Simulation summary

Crystal & Space group & Case & Method & Remark & Highest zone-center phonon frequency [cm⁻¹] & experimental value \\
\hline
B2 TiRu & Pm3̄m, #221 & - & PET-OMat-S (machine-learned potential) & without LO-TO splitting & 214 & - \\
Ba₂SnRuO₆ & Fm3̄m, #225 & - & SevenNet-l3i5 (machine-learned potential) & without LO-TO splitting & 699 & - \\
TiCoAl₂ & R3̄m, #166 & - & PET-OMat-S (machine-learned potential) & without LO-TO splitting & 332 & - \\
Cr₃AlN & Pm3̄m, #221 & - & DFT-PBEsol & without LO-TO splitting & 681 & - \\
MgZnSc₄O₈ & F4̄3m, #216 & - & SevenNet-l3i5 (machine-learned potential) & without LO-TO splitting & 588 & - \\
KNaHI & P4mm, #99 & - & DFT-r2SCAN & without LO-TO splitting & 767 & - \\
Al₂CTe & R3m, #160 & +1.5% shear, axes [11̄00] and [0001] & DFT-PBEsol & without LO-TO splitting & 686 & - \\
MgCdSSe & R3m & +1.2% uniaxial strain along [0001] & PET-OMat-S (machine-learned potential) & without LO-TO splitting & 317 & - \\
Cd₂BeS₂Se & P3m1, #156 & - & DFT-PBE & without LO-TO splitting & 589 & - \\
Ti₂VMn₂Zn₃ & Amm2, #38 & - & MACE-MPA-0 (machine-learned potential) & without LO-TO splitting & 228 & - \\
wolframite-type scandium tantalate & - & -4.5% biaxial strain parallel to (001) & PET-MAD-S 1.6+D3(BJ) (machine-learned potential) & without LO-TO splitting & 874 & - \\
NaLiSiH₆ & F4̄3m, #216 & uniaxial strain ∥ [111]: +1%, transverse dimensions constant & PBEsol+D3(BJ) & without LO-TO splitting & 1967 & - \\
CsAlO₂ (cesium aluminate) & Fd3̄m, #227 & - & DFT-PBEsol & without LO-TO splitting & 901 & - \\
VMo₂N₃ & P3̄m1, #164 & - & SevenNet-0 (machine-learned potential) & without LO-TO splitting & 691 & - \\
HfCo₂ & Fd3̄m, #227 & at 6 gigapascals & PET-OMAD-S (machine-learned potential) & without LO-TO splitting & 347 & - \\
B₆As₅N & P31m, #157 & - & GFN1-xTB (tight binding) & without LO-TO splitting & 796 & - \\
c-zirconium dioxide & - & at 1.5 gigapascals & DFT-PBE & without LO-TO splitting & 554 & ZrO2 (monoclinic, P21/c) at ambient pressure: highest zone-centre phonon 753 cm⁻¹ (powder, Raman spectroscopy) \\
MnI2 & P-3m1 & - & LDA+U & not the ground state; without LO-TO splitting & 190 & - \\
WO₃ (tungsten(VI) oxide) & Pm3̄m, #221 & +2% biaxial strain parallel to (001) & DFT-PBEsol & without LO-TO splitting & 575 & - \\
LaAlO₃ (LAO) & I4/mcm, #140 & - & PET-MAD-S 1.6 (machine-learned potential) & without LO-TO splitting & 774 & - \\
PdFe₃ & Fm3̄m, #225 & - & PET-OMat-S (machine-learned potential) & without LO-TO splitting & 221 & - \\
NaCl-type sodium bromide & - & -3.6% biaxial strain parallel to (001) & DFT-PBEsol & without LO-TO splitting & 180 & NaBr (Fm-3m): highest zone-centre phonon 135 cm⁻¹ (film, far-infrared transmission) \\
ScInSn & F4̄3m, #216 & - & DFT-PBEsol & without LO-TO splitting & 165 & - \\
TaNb3P4 & Cmmm & - & PET-MAD-S 1.6 (machine-learned potential) & doubtful: it relaxed to a cell whose proportions differ from the given one's by over 8%; without LO-TO splitting & 361 & - \\